| formula | symmetry | system | functional | bulk elastic modulus [GPa] | observed |
|---|---|---|---|---|---|
| ordered In0.5Ga0.5N | P-4m2 | - | PBEsol | 159 | - |
| Hf3NbC4 | Pm-3m | - | LDA | 285 | - |
| intermetallic NiAg2Al | F-43m | in the unit cell of NiCu2Al | r2SCAN | 384 | - |
| rock-salt titanium nitride | - | - | LDA | 321 | bulk modulus 277 GPa |
| C15 HfW2 | Fd-3m | - | PBEsol | 237 | - |
| B1 barium selenide | - | - | PBE | 36 | bulk modulus 39.6 GPa (298 K, isothermal) |
| hexagonal cadmium telluride | - | pressure: 4.5 GPa | PBEsol | 62 | CdTe (4-coordinated) at ambient pressure: bulk modulus 42 GPa |
| magnesium nickel arsenide (MgNiAs) | F-43m | - | LDA | 112 | - |
| scandium indium nitride (Sc2InN3) | I4/mmm | uniaxial strain ε = -1.2% along [001] | PBEsol | 205 | - |
| ordered WGe0.5Si0.5 | P-6m2 | - | PBEsol | 224 | - |
| C2CaCdO6 | R-3 | - | PBEsol | 91 | - |
| W2RuCu | I4/mmm | - | r2SCAN | 285 | - |
| intermetallic TiRhAl2 | P4/mmm | - | PBEsol | 157 | - |
| intermetallic NbRuNiAl | P4mm | - | MACE-MPA-0 (machine-learned potential) | 193 | - |
| 4H-gold | P6_3/mmc | - | r2SCAN | 153 | Au (Fm-3m): bulk modulus 166 GPa (298 K) |
| delafossite copper aluminum oxide | R-3m | - | PET-OMAD-S (machine-learned potential) | 180 | bulk modulus 200 GPa (high-pressure X-ray diffraction) |
| ZrSc3N4 | Pm-3m | - | PET-OMAD-S (machine-learned potential) | 207 | - |
| BIn3N4 | P-43m | - | PET-OMAD-S (machine-learned potential) | 170 | - |
| IrCu | P4/mmm | - | PBEsol | 260 | - |
| Al3AsP2 | I-4m2 | - | PET-MAD-S 1.6 (machine-learned potential) | 75 | - |
| potassium iodide | Fm-3m | - | PBEsol | 13 | bulk modulus 11.7 GPa (NaCl structure, 298 K, adiabatic) |
| TaNbN2 | P-6m2 | 1 + 1 superlattice | PET-OMat-S (machine-learned potential) | 332 | - |
| Lu | P63/mmc | at 1 GPa | PBEsol | 54 | Lu (P63/mmc) at ambient pressure: bulk modulus 47.6 GPa (CRC handbook value) |
| ordered W0.25Mo0.75N | P-6m2 | - | PBEsol | 384 | - |